At the DFT-PBE level, KNaZn2F6 (Fm-3m) (at 3 GPa) shows a cell volume per atom of 13.2 Å3/atom.

At the revPBE level, CsAgO (I4/mmm) (started as I4/mmm) shows a computed lowest direct bandgap of 1.591 eV.

At the DFT (r2SCAN) level, NbWS4 (P-6m2) (remark: doubtful: it includes the strain energy of another functional's geometry) shows a heat of formation of -1.05 eV per atom.

At the r2SCAN+rVV10 level, Bi2FeAlO6 (Pmm2) ((001) biaxial strain, ε = +1%) (remark: not the ground state) shows a maximum local spin moment of 4.057 μ_B.

According to DFT-PBEsol, HgZn2STe2 (P3m1) has a cell volume per atom of 26.9 Å3/atom.

According to DFT-PBE, ordered Ga0.5Al0.5N (P3m1) (ordered P3m1 structure with 33% unlike-atom pairs) (remark: doubtful: it includes the strain energy of another functional's geometry) has a relative energy vs. the P3m1 ordering with 17% heteroatomic pairs of 0.444 meV per atom.

At the DFT (r2SCAN) level, LaPb2TaO6 (C2/m) ((001) biaxial strain, ε = +1.2%) shows a lattice parameter a of 10.19 angstrom, a lattice parameter b of 5.974 angstrom, a c-axis lattice parameter of 6.208 angstrom, a crystallographic density Dx of 8.813 g/cm³, a mean distance to the closest neighbouring atom of 2.139 angstrom and a shortest Ta nearest-neighbour distance of 1.978 angstrom.

At the DFT-PBEsol level, HfZrSi2O8 (I-4m2) shows a lattice parameter a of 6.599 angstrom, a c-axis lattice parameter of 5.971 angstrom, a crystallographic density Dx of 5.796 g/cm³ and a mean distance to the closest neighbouring atom of 1.712 angstrom.

According to PET-MAD-S 1.6 (machine-learned potential), Hf4AlN3 (P63/mmc) has a cell volume per atom of 13.6 Å3/atom.

According to DFT (r2SCAN), stishovite (silicon(IV) oxide) has a cell volume per atom of 7.8 Å3/atom. Measurements on it find a volume of 7.76 Å³/atom (diffraction).

According to optB88-vdW, a sheet of bismuth(III) iodide has a computed bandgap energy of 2.55 eV.

According to r2SCAN+D3(BJ)-ATM, LiHgB2C2 (P-3m1) has a cell volume per atom of 10.4 Å3/atom.